Simulation summary

r²SCAN run on Ca3VO4 in P2/c finished: E_form = -2.94 eV atom⁻¹
optB88-vdW run on ordered Mo0.5W0.5O2 in P4/mmm, tetragonal (remark: doubtful: a missing or small moment may come from starting with too little spin, or none) finished: total magnetic moment per atom = 0.00 μB/atom
r2SCAN+D3(BJ)-ATM run on ScAsO3 in R3m, rhombohedral finished: volume = 14.4 Å3/atom
r²SCAN run on ZrCo3Al2 in P4/mmm, tetragonal finished: E_form = -0.37 eV atom⁻¹
r2SCAN+D3(BJ) run on AgInTe2 in I-42d, tetragonal finished: E_form = -0.34 eV atom⁻¹ [measured: formation enthalpy = -115.1 kJ/mol (powder, 298 K, solid-state EMF at 420-489 K)]
MACE-MPA-0 (machine-learned potential) run on Ti4TaW3Al2 in P4mm, tetragonal finished: elastic stiffness c44 = 73.56 GPa, Poisson's ratio (Voigt–Reuss–Hill average) = 0.306, longitudinal sound velocity vl (polycrystalline) = 4.964 km/s, transverse sound velocity vt of the polycrystalline aggregate = 2.622 km/s, elastic Debye temperature θD = 343.5 K
rev-vdW-DF2 run on ordered Ba0.375Sr0.625Si2 in Pm, monoclinic (remark: doubtful: it includes the strain energy of another functional's geometry) finished: mixing enthalpy with respect to Pnma BaSi2 and Pnma SrSi2 = 32.26 meV atom⁻¹
GGA-PBEsol run on Heusler ZrPd2Al in Fm-3m, +3% biaxial strain in the (001) plane, other dimensions held (remark: without LO-TO splitting) finished: top zone-centre optical mode = 225 cm-1
r²SCAN run on Y2Pt3AuAl2 in P3m1, trigonal finished: E_form = -1.17 eV atom⁻¹
GGA-PBEsol run on Ca2AuGa in Fm-3m, cubic finished: elastic Debye temperature θD = 228.7 K
SOGGA run on tetragonal YC2 in I4/mmm, +2% biaxial strain in the (001) plane (remark: without LO-TO splitting) finished: top zone-centre optical mode = 1644 cm-1
LAK run on LiCa2PSe in P4/mmm, tetragonal, biaxially strained by -4.5% in the (001) plane finished: strain energy = 52.37 meV atom⁻¹, average in-plane normal stress (+ tensile, − compressive) = -7.640 GPa
r2SCAN+rVV10 run on Mo2PdTe3Se3 in R3, rhombohedral finished: E_form = -0.24 eV atom⁻¹
HISS+SOC run on full-Heusler Ba2AuSb finished: theoretical band gap Eg = 1.01 eV
LDA run on Y2Ge2O7 in C2/m, monoclinic, biaxially strained by -1% in the (001) plane finished: strain energy = 1.590 meV atom⁻¹, average in-plane normal stress (+ tensile, − compressive) = -1.902 GPa
r²SCAN run on Cd3PbSe4 in R3m, rhombohedral finished: E_form = -0.67 eV atom⁻¹